First-principles data

DFT (PBEsol) run on MnFeB2 (Pmmn) (remark: the magnetic order is undecided) finished: largest atomic moment = 1.44 μB, magnetisation = 1.00 T, size of the spin polarisation at Fermi level = 32 %, lead of parallel spins over the best other order = 2 meV per magnetic atom [measured: MnFeB2 (alloy, Pnma): saturation moment per atom 0.6816 μB (magnetometry)]
r2SCAN+U run on Li3MnO2F2 (Cc) finished: largest atomic moment = 3.37 μB, magnetisation = 0.00 T, lead of parallel spins over the best other order = -13 meV per magnetic atom
DFT (r2SCAN) run on Cr6C (C2/m) finished: largest atomic moment = 2.78 μB, magnetisation = 0.27 T, size of the spin polarisation at Fermi level = 44 %
r2SCAN+U+rVV10 run on SnVF4 (Pc) (remark: the magnetic order is undecided) finished: largest atomic moment = 1.82 μB, magnetisation = 0.28 T, size of the spin polarisation at Fermi level = 45 %, lead of parallel spins over the best other order = 0.0 meV per magnetic atom
DFT (r2SCAN) run on LuIrO4 (P2_1/c) finished: largest atomic moment = 0.76 μB, magnetisation = 0.00 T, lead of parallel spins over the best other order = -13 meV per magnetic atom
DFT (r2SCAN) run on BaAgZnO3 (P4/nmm) (remark: the magnetic order is undecided) finished: largest atomic moment = 0.59 μB, magnetisation = 0.12 T, size of the spin polarisation at Fermi level = 55 %, lead of parallel spins over the best other order = 1 meV per magnetic atom
r2SCAN+U run on NiRe2O8 (P-3m1) (remark: the magnetic order is undecided) finished: largest atomic moment = 1.73 μB, magnetisation = 0.13 T, lead of parallel spins over the best other order = 0.0 meV per magnetic atom
r2SCAN+U run on FeAlVO5 (C2/c) finished: largest atomic moment = 3.96 μB, magnetisation = 0.50 T, lead of parallel spins over the best other order = -37 meV per magnetic atom
r2SCAN+U run on MgMnO3 ilmenite finished: largest atomic moment = 2.64 μB, magnetisation = 0.72 T, lead of parallel spins over the best other order = 2 meV per magnetic atom [measured: ordered moment 2.527 μB (for Mn, 3 K, powder neutron diffraction)]
DFT (r2SCAN) run on Cu11O6 (P2_1/c) finished: largest atomic moment = 0.56 μB, magnetisation = 0.00 T, size of the spin polarisation at Fermi level = 0.00 %, lead of parallel spins over the best other order = -48 meV per magnetic atom
DFT (r2SCAN) run on ScTi3Co3Pd9 (P-3m1) (remark: the magnetic order is undecided) finished: largest atomic moment = 1.67 μB, magnetisation = 0.18 T, size of the spin polarisation at Fermi level = 48 %, lead of parallel spins over the best other order = 0.0 meV per magnetic atom
r2SCAN+U run on La2NiO3(O2) (Cc) finished: largest atomic moment = 1.63 μB, magnetisation = 0.00 T, lead of parallel spins over the best other order = -97 meV per magnetic atom
DFT (r2SCAN) run on Nb2MoO6 (P21/c) finished: largest atomic moment = 0.94 μB, magnetisation = 0.00 T, lead of parallel spins over the best other order = -115 meV per magnetic atom
DFT (PBEsol) run on Sc3Nb4FeC8 (R-3m) finished: largest atomic moment = 1.38 μB, magnetisation = 0.00 T, size of the spin polarisation at Fermi level = 0.00 %, lead of parallel spins over the best other order = -19 meV per magnetic atom
r2SCAN+U+rVV10 run on Cu2O3 (R-3c) finished: largest atomic moment = 0.89 μB, magnetisation = 0.00 T, lead of parallel spins over the best other order = -104 meV per magnetic atom
DFT (r2SCAN) run on PaMn2Ge2 (I4/mmm) finished: largest atomic moment = 3.55 μB, magnetisation = 0.06 T, size of the spin polarisation at Fermi level = 6 %, lead of parallel spins over the best other order = -93 meV per magnetic atom
r2SCAN+U+rVV10 run on CrSn2O6 (P-42_1m) (remark: the magnetic order is undecided) finished: largest atomic moment = 2.00 μB, magnetisation = 0.23 T, size of the spin polarisation at Fermi level = 100 %, lead of parallel spins over the best other order = 0.0 meV per magnetic atom
r2SCAN+rVV10 run on Cr6SbSe5 (P-62m) finished: largest atomic moment = 3.60 μB, magnetisation = 1.15 T, size of the spin polarisation at Fermi level = 100 %, lead of parallel spins over the best other order = 46 meV per magnetic atom
r2SCAN+U+rVV10 run on Cs2MnI4 (P2_1/m) finished: largest atomic moment = 4.49 μB, magnetisation = 0.00 T, lead of parallel spins over the best other order = -1 meV per magnetic atom
r2SCAN+rVV10 run on GeV3OS4 (Pm) finished: largest atomic moment = 1.90 μB, magnetisation = 0.00 T, size of the spin polarisation at Fermi level = 4 %, lead of parallel spins over the best other order = -37 meV per magnetic atom
r2SCAN+U run on Cu2CoScO5 (Pna2_1) finished: largest atomic moment = 0.64 μB, magnetisation = 0.25 T, lead of parallel spins over the best other order = 1 meV per magnetic atom
r2SCAN+U run on YFeSc2O6 (P6_3/mmc) finished: largest atomic moment = 4.01 μB, magnetisation = 0.00 T, lead of parallel spins over the best other order = -7 meV per magnetic atom
DFT (r2SCAN) run on CoNiPd2 (I4/mmm) finished: largest atomic moment = 2.22 μB, magnetisation = 0.79 T, size of the spin polarisation at Fermi level = 77 %, lead of parallel spins over the best other order = 39 meV per magnetic atom
r2SCAN+U run on brownmillerite Sr2Co2O5 (Pnma) finished: largest atomic moment = 2.83 μB, magnetisation = 0.00 T, lead of parallel spins over the best other order = -170 meV per magnetic atom [measured: SrCoO2.5 (Ima2): ordered moment 3.12 μB (for Co, give or take 0.13, the larger of two, on the octahedral site, at 10 K, by neutron diffraction, on a powder)]